Calculated properties

According to r2SCAN+U, zinc-blende CoO [F-43m, #216] has a volume of 12 Å³/atom. Experiment gives CoO (Fm-3m) a volume of 9.71 Å³/atom (diffraction).
At the HSE level, monoclinic Cu3ZnNi4V16O48 [C2, #5] shows a volume of 13 Å³/atom.
According to HSE06+D3, tetragonal AgAl3As2Se2 [P-4m2, #115] has a volume of 23 Å³/atom.
According to r²SCAN, ErPtIn [P-62m] has a volume of 21 Å³/atom. Measurements on ErPtIn (P-62m) find a volume of 20.89 Å³/atom (diffraction).
According to r²SCAN, monoclinic Gd4Te7 [P2, #3] has a volume of 31 Å³/atom.
At the r²SCAN level, tetragonal Ti2MnCo5B2 [P4/mbm, #127] shows a volume of 10 Å³/atom.
According to HSE06+D3, orthorhombic Sr2CdAs2 [Cmc21, #36] has a volume of 27 Å³/atom. In the lab, it shows a volume of 28.52 Å³/atom (150 K, diffraction).
At the r²SCAN level, orthorhombic Zn2MnO4 [Pbam, #55] shows a volume of 10 Å³/atom.
According to r²SCAN, zinc-blende MgSe [F-43m] has a volume of 26 Å³/atom.
According to r²SCAN, monoclinic ZrNi5B2 [P21/m, #11] has a volume of 10 Å³/atom.
At the r²SCAN level, orthorhombic Na2W2O7 [Cmc21, #36] shows a volume of 13 Å³/atom. When Na2W2O7 (Cmce) is measured, the volume is 14.36 Å³/atom (diffraction).
According to r2SCAN+U, triclinic Y7BiMn8Te8O48 [P-1, #2] has a volume of 13 Å³/atom.